According to HSE06@PBE, KTaO3 (Pm-3m) (-2.4% biaxial strain in the (001) plane) has a computed band-gap energy of 3.95 eV. Measurements on unstrained KTaO3 (perovskite, Pm-3m) find a band gap of 3.5 eV (approximate).
At the WC level, wurtzite OZn (+1.6% biaxial (0001) strain at constant perpendicular cell length) shows a computed band-gap energy of 0.88 eV. Experimentally, unstrained OZn (adamantine, P63mc) has a band gap of 3.3 eV (300 K).
According to HSE06@PBE, AlBN2 (P-4m2) has a computed band-gap energy of 4.45 eV.
According to PBE+D3(BJ), ordered Ge0.5Si0.5C (P-6m2, no. 187) (strained +0.75% in shear between [11-20] and [0001]) has a computed band-gap energy of 1.32 eV.
At the HSE06@PBE level, NaCl-type OSr shows a computed band-gap energy of 5.02 eV. Measurements on OSr (Fm-3m) find a band gap of 5.8 eV.
According to r2SCAN, B2 AlCo (at a pressure of 10 GPa) has a computed band-gap energy of 0.00 eV. Measurements on AlCo (Pm-3m) at ambient pressure find a band gap of 0 eV (metallic, no gap).
According to LDA, zinc-blende SiGe (F-43m) (at 0.5 GPa) has a computed band-gap energy of 0.48 eV. Experimentally, Si0.5Ge0.5 (alloy, amorphous) has an optical gap of 1.45 eV (film, hydrogenated a-Si,Ge:H, about 50 at.% Ge, glow discharge, Tauc plot).
At the HSEsol level, B2NP (Amm2, no. 38) shows a computed band-gap energy of 0.90 eV.
According to HSE06@PBE, scheelite GeHfO4 has a computed band-gap energy of 6.24 eV.
According to GW (G0W0 from PBE), marcasite-type FeP2 has a computed band-gap energy of 0.54 eV. In the lab, FeP2 (Pnnm) shows a band gap of 0.4 eV (C18).
According to PBE, trigonal Mg3Sb2 (at a pressure of 1 GPa) (remark: doubtful: the gap is so narrow that the bands may be crossed or inverted) has a computed band-gap energy of 0.11 eV. In the lab, Mg3Sb2 (hexagonal, P-3m1) at ambient pressure shows a band gap of 0.82 eV.
According to HSE06, cubic GeMg2 has a computed band-gap energy of 0.54 eV. As measured, it has a band gap of 0.54 eV (antifluorite, 298 K, indirect).
At the LDA level, hexagonal B2Nb (+1% [11-20] uniaxial strain) shows a computed band-gap energy of 0.00 eV. In the lab, unstrained B2Nb (AlB2 type, P6/mmm) shows a band gap of 0 eV (a metal, no gap).
According to PBE, ordered LiBr0.5Cl0.5 (P4/mmm, no. 123) has a computed band-gap energy of 5.47 eV.
At the r2SCAN level, AlGa2N3 (P3m1, no. 156) (under biaxial strain of +3% in the (0001) plane) shows a computed band-gap energy of 2.36 eV. Experimentally, AlGa2N3 (alloy, P63mc) has a band gap of 4.09 eV (film, photoluminescence peak).
At the PBEsol+D3(BJ) level, 2H-SnS2 (P-3m1) (at 4.5 GPa) shows a computed band-gap energy of 0.64 eV. As measured, SnS2 (P-3m1) at ambient pressure has a band gap of 2.34 eV (indirect absorption edge at 5-300 K).
According to LDA, CNNaO (R3m, no. 160) has a computed band-gap energy of 4.31 eV.
According to LDA, NbW (Pm-3m, no. 221) (at the lattice parameters of WMo) has a computed band-gap energy of 0.00 eV.
At the GLLB-SC level, cubic BiLi3 (Fm-3m, no. 225) shows a computed band-gap energy of 1.15 eV. In the lab, it shows a band gap of 0.7 eV (thermal gap).
At the GW (G0W0 from PBE) level, AsF6K (R-3m, no. 166) shows a computed band-gap energy of 9.93 eV.
According to GW (G0W0 from PBE), Al2AsInP2 (I-4m2, no. 119) has a computed band-gap energy of 2.14 eV.
At the HSE06 level, rock salt CaSe (+1.5% [001] uniaxial strain) shows a computed band-gap energy of 3.05 eV. As measured, unstrained CaSe (NaCl structure, Fm-3m) has a band gap of 3.85 eV (2 K, indirect, X-Gamma).
According to PBE+D3(BJ), rock salt CdO (+2.4% [111] uniaxial strain) has a computed band-gap energy of 0.00 eV. Experimentally, unstrained CdO (Fm-3m) has an optical gap of 2.3 eV (direct).
At the vdW-DF-C09 level, AlTi3 (P6_3/mmc, no. 194) shows a computed band-gap energy of 0.00 eV. Measurements on it find a band gap of 0 eV (metallic, no gap).
At the PBEsol level, zinc blende CdS shows a computed band-gap energy of 0.97 eV. Experiment gives it a band gap of 2.42 eV (sphalerite, 298 K).
At the PBEsol0 level, ordered CdSe0.25Te0.75 (P-4m2, no. 115) (at the lattice parameters of Hg4SeTe3) shows a computed band-gap energy of 1.84 eV.
At the LDA level, KLiTe (P4/nmm, no. 129) (at a pressure of 2 GPa) shows a computed band-gap energy of 2.68 eV.
According to LAK, TiTaSi2 (P4/mmm) has a computed band-gap energy of 0.00 eV.
At the PBEsol level, Al2PSb (P-4m2) (+1.2% uniaxial strain along [110]) shows a computed band-gap energy of 0.49 eV.
At the vdW-DF level, MgO (Fm-3m) (-1% biaxial strain in the (110) plane) shows a computed band-gap energy of 4.48 eV. As measured, unstrained MgO (Fm-3m) has a band gap of 7.8 eV (direct).
According to GW (G0W0 from PBE), rock salt CaS (Fm-3m, no. 225) (+1.6% biaxial (111) strain at constant perpendicular cell length) has a computed band-gap energy of 4.13 eV. Measurements on unstrained CaS (Fm-3m) find a band gap of 4.5 eV.
At the LDA level, F8HgPb3 (Pm-3m, no. 221) shows a computed band-gap energy of 3.14 eV.